When Sn2AgRhLa in #129 is calculated with r2SCAN, the V/N is 23 Å³/atom.
We ran r2SCAN on Mn2Pd3 in I4/mmm and found that its V/N is 15 Å³/atom.
We ran r2SCAN on Na2AgC2O6 in #14 and found that its V/N is 13 Å³/atom.
When C28H32N2O4S4 in #2 is calculated with r²SCAN+rVV10, the V/N is 9 Å³/atom.
When Cr3B4 in #71 is calculated with r2SCAN, the V/N is 8 Å³/atom. Measurements on Cr3B4 (Immm) find a volume of 8.20 Å³/atom (diffraction).
We ran r²SCAN+rVV10 on RbCdAs in P63/mmc and found that its V/N is 31 Å³/atom.
When Pd4Hf3Si4 in #71 is calculated with r2SCAN, the V/N is 16 Å³/atom.
We ran r2SCAN on W3Ta in #71 and found that its V/N is 16 Å³/atom.